Simulation summary

orthorhombic NbPd6Ag(001) surface (Cmmm) / r²SCAN / adsorption energy of whole H2 in r2SCAN: -0.13 eV
orthorhombic LaCd3As3 (Cmcm) / an optimally tuned hybrid (PBE-based) / tuned share of exact exchange at short range: 31.4 % / spread of the Wannier function that it's tuned on: 3.96 Å²
pyrochlore yttrium dititanate / HSE / volume: 11.6 Å³/atom; vs observed: volume 11.70 Å³/atom (293 K, diffraction)
orthorhombic Sc7Rh2Te2 (Imm2) / r²SCAN / net moment: 0.00 μB/atom
cubic YZn2 (Fd-3m) / r²SCAN+rVV10 / elongation of the equilibrium shape: 1 / flatness of the equilibrium shape: 1 / mean surface energy of the equilibrium shape: 1.435 J/m² / formation energy of a 5 nm particle: -0.181 eV per atom / sphericity of the equilibrium shape: 0.98
trigonal Sc3IrCu2 (P-3m1) / r²SCAN / density: 7.48 g/cm³ / energy above competing phases: -2 meV/atom / cohesive energy: 5.09 eV/atom / states at Fermi level: 0.59 per eV per atom
pyrochlore Tl2Ru2O7 / r²SCAN / volume: 12.1 Å³/atom
ZnBeGe2N4 (I-4) / r²SCAN+rVV10 / bulk modulus: 200 GPa